DFT results

Formula	Symmetry	Case	experimental value	Method	Remark	Result
PbCd$_{2}$ZnSe$_{4}$	P1, #1	P1 order with 58% unlike pairs	-	HSE06	-	atomic volume 28.2 Å^3/atom
Co$_{4}$N	Pm$\bar{3}$m, #221	-	Co4N (Pm-3m): ordered moment 1.43 μB (film, for Co, 300 K, XMCD)	TM	-	density of states within about 0.2 eV of the Fermi energy 1.142 states/eV per atom; spin polarisation near the Fermi level -79.16 %; largest local spin magnetic moment μ$_{spin}$ 2.000 Bohr magnetons
BaCuSeO6	P312	-	-	r2SCAN	doubtful	formation energy per atom -1.22 eV per atom
NS$_{2}$	Im$\bar{3}$, #204	-	-	r2SCAN+D3(BJ)	-	Poisson's ratio ν$_{H}$ in the Hill approximation 0.287
Li$_{2}$Tl$_{2}$SiS$_{6}$	Cc, #9	-	-	HSE06	-	computed band gap E$_{g}$ 2.36 eV
CrSO$_{4}$	C2/c, #15	-	-	r2SCAN	doubtful	m$_{h}$* (harmonic average over directions) 7.465 m0
Ru$_{2}$B$_{3}$	P6$_{3}$/mmc, #194	-	volume 9.36 Å³/atom (diffraction)	OFR2	-	atomic volume 9.3 Å^3/atom
Sr$_{4}$Ru$_{2}$CoNiSi$_{4}$	Fmm2, #42	-	-	optPBE-vdW	-	density of states within about 0.4 eV of the Fermi energy 0.583 states/eV per atom
C12H8N2Te4	P-1	at 1 GPa	-	rVV10	-	computed band gap E$_{g}$ 0.00 eV
Y$_{4}$AuAsSe$_{2}$	P2/m, #10	+1.6% uniaxial strain along [010], other dimensions held	-	r2SCAN	-	mean nearest-neighbour distance 2.905 Å; minimum first-shell distance around Au 2.896 Å; longest center-to-vertex distance in the Au coordination polyhedron 2.914 Å
PbHgSSe	P3m1, #156	-	-	PBEsol	-	density ρ 6.919 g/cc; mean nearest-neighbour distance 2.668 Å; a-axis length 4.204 Å; unit-cell edge length c 8.136 Å; Pb-site bond length averaged over the 4 nearest neighbours 2.930 Å
YInCO	R$\bar{3}$m, #166	-	-	PBEsol	-	atomic volume 15.4 Å^3/atom
full-Heusler TiFe2Ge	Fm-3m	-	-	r2SCAN	-	formation energy per atom -0.31 eV per atom
Fe$_{5}$Ge$_{2}$	Ibam, #72	-	-	r2SCAN	doubtful: it relaxed to a cell whose proportions differ from the given one's by over 8%	density of states within about 0.4 eV of the Fermi energy 0.582 states/eV per atom; spin polarisation near the Fermi level -40.42 %; largest local spin magnetic moment μ$_{spin}$ 2.818 Bohr magnetons
Hf$_{6}$PtAl$_{2}$	P$\bar{6}$2m, #189	-0.8% uniaxial strain along [1-100]	unstrained Hf6PtAl2 (P-62m): a = 7.905, c = 3.344 Å (polycrystal, X-ray powder diffraction)	r2SCAN	-	a-axis length 7.861 Å; unit-cell edge length c 3.340 Å; density ρ 12.19 g/cc; mean nearest-neighbour distance 2.818 Å; minimum first-shell distance around Al 2.917 Å; longest center-to-vertex distance in the Al coordination polyhedron 2.941 Å
PbZnSSe	R3m	-	-	PET-OMAD-S (machine-learned potential)	-	formation energy per atom -0.48 eV per atom
LaFCl2	R3m	-	-	HSE06+D3	doubtful: two programs disagree under rev-vdW-DF2	computed direct band gap 6.198 eV
La2Pt4InSn3	P-4m2	-	-	MS2	doubtful	density of states within about 0.2 eV of the Fermi energy 0.513 states/eV per atom
RhSn$_{2}$	I4/mcm, #140	+2% biaxial strain in the (110) plane	unstrained RhSn2 (C16, I4/mcm): band gap 0 eV (a metal, no gap)	HSE12s	-	computed band gap E$_{g}$ 0.00 eV
CaCdC$_{2}$O$_{6}$	R$\bar{3}$, #148	-	-	HSE06	-	computed band gap E$_{g}$ 5.55 eV
Y$_{3}$In$_{4}$Al$_{2}$	C2/m, #12	-	-	PBEsol	-	atomic volume 22.8 Å^3/atom
Ag$_{2}$CuIn$_{2}$	C2/m, #12	-	-	PET-OMat-S (machine-learned potential)	-	bulk modulus B$_{0}$ 72 GPa
Lu2CCl2	R-3m	-	-	rev-vdW-DF2	doubtful	m$_{h}$* (harmonic average over directions) 0.922 m0
orthorhombic CaVO3	Pnma	-	-	HSE06	-	density of states within about 0.4 eV of the Fermi energy 0.289 states/eV per atom
RuNi3Cu4	Cmm2	+3.38% shear strain between [010] and [100]	-	PBEsol	-	mean nearest-neighbour distance 2.451 Å; minimum first-shell distance around Ru 2.425 Å; longest center-to-vertex distance in the Ru coordination polyhedron 2.616 Å
ScMnPt$_{2}$	P4/mmm, #123	-	-	MACE-MPA-0 (machine-learned potential)	-	atomic volume 16.0 Å^3/atom
AgIn$_{5}$	Cmmm, #65	+1.6% biaxial strain in the (100) plane	-	r2SCAN	-	longest center-to-vertex distance in the Ag coordination polyhedron 3.269 Å; out-of-plane strain normal to (100) -1.729 %
BaMn$_{2}$PSb	I4mm, #107	spins alternating (001) planes	-	MVS	-	density of states within about 0.4 eV of the Fermi energy 0.643 states/eV per atom; largest local spin magnetic moment μ$_{spin}$ 3.319 Bohr magnetons
PtCuAl	Imma, #74	at 2.5 GPa	-	r2SCAN	-	computed band gap E$_{g}$ 0.00 eV
Ti$_{2}$Pt$_{2}$S$_{6}$TeSe	P1, #1	-	-	rVV10	doubtful: the gap is so narrow that the bands may be crossed or inverted	computed band gap E$_{g}$ 0.02 eV
CoAgSn$_{6}$	R$\bar{3}$, #148	-	-	HSE06	-	computed band gap E$_{g}$ 0.00 eV
BaSrMg$_{2}$Si$_{2}$	P4mm, #99	-3.6% uniaxial strain along [100]	-	HSE06	-	computed band gap E$_{g}$ 0.00 eV